Computed values

With PET-OMat-S (machine-learned potential), we obtain for Co5Al6 [Immm] (remark: without LO-TO splitting) a highest-frequency Γ mode without LO–TO splitting of 393 cm⁻¹.
With DFT (PBEsol), we obtain for Ir4Al5 [P-1] (on the lattice of Ag4Al5) a density of states within about 0.2 eV of the Fermi energy of 0.718 states/eV per atom.
With hybrid DFT (HSE06), we obtain for Zn2Ga2N2SO [Pm] a calculated minimum vertical band gap of 1.514 eV and an orientationally averaged effective hole mass (harmonic average) of 0.490 mₑ.
Calculations on baddeleyite-type TiO2 [P21/c] with G0W0+BSE yield a binding energy Eb of the lowest-energy direct exciton of 0.369 eV, a lowest optically allowed excitonic transition energy of 3.478 eV and a n at 589 nm including e–h interaction of 2.694. When TiO2 (P42/mnm) is measured, the exciton binding is 0.004 eV (by wavelength-modulated optical absorption, on a single crystal). When TiO2 (phase not stated) is measured, the refractive index is 2.6 (at 1060 nm, 298 K).